In$_{2}$Sb$_{2}$Se$_{3}$Te$_{3}$ [Cm, No. 8] (constrained to the Bi$_{2}$Sb$_{2}$Se$_{3}$Te$_{3}$ lattice) was studied in PBE+D3(BJ), where its calculated minimum direct band gap equals 0.243 eV.
potassium yttrium tetrafluoride [R$\bar{3}$m, No. 166] (sheared by +1.5% between the [0001] and [1$\bar{1}$00] axes) was studied in mBJ, where its calculated minimum direct band gap equals 9.183 eV.
rhombohedral perovskite potassium niobate was studied in LDA, where its calculated minimum direct band gap equals 2.517 eV.
low quartz (silica) (-2% isotropic strain within the (0001) plane) was studied in HSE06@PBE, where its calculated minimum direct band gap equals 7.918 eV. In the lab, unstrained SiO2 (P42/mnm) shows an optical gap of 8.75 eV (single crystal, 290 K, optical absorption threshold).
ZnGeTi$_{2}$O$_{6}$ [R3, No. 146] was studied in PBEsol, where its calculated minimum direct band gap equals 1.938 eV.
Within HSE06, Zr$_{2}$Br$_{3}$Cl$_{5}$ [P1, No. 1] (-2% isotropic strain within the (001) plane) is found to have a calculated minimum direct band gap of 4.226 eV.
ScMg$_{2}$PO$_{2}$ [I4/mmm, No. 139] was studied in r2SCAN (remark: doubtful: the gap is so narrow that the bands may be crossed or inverted), where its calculated minimum direct band gap equals 0.052 eV.
Within PBE0@PBE, Lu$_{3}$AsSe$_{3}$ [R3m, No. 160] is found to have a calculated minimum direct band gap of 2.159 eV.